First-principles data

Crystal & Symmetry & System & experiment & Functional & Remark & Result \\
\hline
ScRuZn2 & I4/mmm & on the lattice of YRuZn2 & - & r²SCAN & - & phonon-limited resistivity at 300 K 24.1 μΩ cm \\
LaFBrI & R3m & - & - & LDA & - & volume 27.1 Å³/atom \\
Ga$_2$ZnSiAs$_4$ & I-42m & (100) biaxial strain, ε = +2% & - & HSE06 & without LO-TO splitting & top optical phonon 383 cm-1 \\
SiTe$_2$F$_5$ & C2/m & - & - & rVV10 & - & volume 17.4 Å³/atom \\
SnGeMnTe$_4$ & Cm & - & - & rev-vdW-DF2+SOC & - & density of states within about 0.4 eV of the Fermi level 0.444 states/eV per atom; largest spin moment on one atom 3.736 μB; largest orbital moment on one atom, in size 0.058 μB \\
La$_2$Pd$_2$PBiO$_2$ & P4mm & P = 5 GPa & - & HSE06 & - & density of states within about 0.2 eV of the Fermi level 0.328 states/eV per atom \\
CV2 & P-3m1 & -1.2% uniaxial strain along [11-20] & unstrained CV2 (Mo2C type, P-3m1): a = 2.9, c = 4.587 Å, density = 5.75 g/cm³ (x-ray) & r²SCAN & - & lattice constant a 2.877 Å; lattice constant c 4.510 Å; density 5.897 g/cm³; mean distance to the nearest neighbour 2.009 Å; shortest distance from V to its first shell of neighbours 2.009 Å; longest distance from V to its first shell of neighbours 2.024 Å \\
W3Zn & Pm-3n & - & - & PBEsol & - & phonon-limited resistivity at 300 K 55.8 μΩ cm \\
RhNaCs$_2$I$_4$Br$_2$ & C2/m & fixed Rb$_2$NaRhI$_4$Br$_2$ cell & - & HSE06 & - & calculated band gap 2.24 eV \\
SnGeSeTe & Pmc21 & - & - & optB88-vdW & without LO-TO splitting & top optical phonon 187 cm-1 \\
Sr2Pt3Ge & R-3m & - & - & HSE06 & - & bulk modulus 109 GPa \\
BiAlBa$_2$O$_6$ & Fm-3m & - & - & r2SCAN+rVV10 & doubtful & hole mass (harmonic mean over directions) 0.992 m_e \\
AuCa$_2$ & Cmce & +1% uniaxial strain parallel to [100] & - & r2SCAN+SOC & - & calculated band gap 0.00 eV \\
ordered Sc$_2$P$_{0.5}$As$_{0.5}$Bi & P2/m & P = 1.5 GPa & - & MS-B86bl & - & density of states within about 0.2 eV of the Fermi level 0.244 states/eV per atom \\
AuPt$_5$ & P4/mmm & (001) biaxial strain, ε = -1.2% & - & r²SCAN & doubtful & energy relative to the unstrained cell 2.626 meV/atom \\
Ga$_2$H$_2$IBr$_3$ & P3m1 & - & - & optB88-vdW & - & energy of formation -0.32 eV/atom \\
SrBaAsI & R3m & (11-20) biaxial strain, ε = -1.6% & - & HSE06 & - & strain normal to the (11-20) plane 1.011 % \\
RbAsCl$_3$F & P1 & - & - & TASK & doubtful & hole mass (harmonic mean over directions) 3.235 m_e \\
ordered Sn$_{0.25}$Si$_{0.75}$O$_2$ & P3 & - & - & PBEsol & - & energy of formation -2.45 eV/atom \\
Rh$_2$Ru & Immm & - & - & MACE-MPA-0 (machine-learned potential) & - & bulk modulus 312 GPa \\
Co$_3$Ni & Pmmm & - & - & MACE-MPA-0 (machine-learned potential) & without LO-TO splitting & top optical phonon 239 cm-1 \\
Mg$_2$NBr & R3m & - & - & PET-OMat-S (machine-learned potential) & without LO-TO splitting & top optical phonon 423 cm-1 \\
AlCu$_2$Hf & P6$_3$/mmc & - & - & HSE06 & - & density of states within about 0.2 eV of the Fermi level 0.231 states/eV per atom \\
ReTiS$_3$Se & P3m1 & - & - & PBEsol & - & net moment 0.10 μB/atom \\
hcp Cd & - & P = 1.5 GPa & Cd (P63/mmc) at ambient pressure: volume = 21.59 Å³/atom (diffraction) & HSE06 & - & volume 21.9 Å³/atom \\
BaHgSe2 & Amm2 & - & BaHgSe2 (Pmc21): band gap = 1.56 eV (optical diffuse reflectance spectroscopy) & PBEsol & - & calculated band gap 1.20 eV \\
NaInZrF6 & P312 & - & - & HSE06 & - & elastic constant C33 20.38 GPa; elastic constant C44 6.36 GPa; Poisson's ratio (Hill average) 0.340; longitudinal speed of sound in a polycrystal 3.000 km/s; transverse speed of sound in a polycrystal 1.477 km/s; elastic Debye temperature 183.6 K \\
Sn3PbSi2 & Imm2 & - & - & SG4 & - & volume 30.1 Å³/atom \\
LiMgPdSn & F-43m & - & - & PBEsol & - & phonon-limited resistivity at 300 K 8.1 μΩ cm \\
MgBi4O8 & P-1 & +2% biaxial strain in the (001) plane & - & HSE06 & - & calculated band gap 1.90 eV \\
LuY$_3$B$_4$ & Cm & (001) biaxial strain, ε = +1.6% & - & MACE-MPA-0 (machine-learned potential) & - & energy relative to the unstrained cell 6.167 meV/atom; mean in-plane stress, positive in tension 3.344 GPa \\
ordered HgSi$_{0.25}$Ge$_{0.75}$Te & P3m1 & (0001) biaxial strain, ε = -2.25% & - & LDA & - & calculated band gap 0.00 eV \\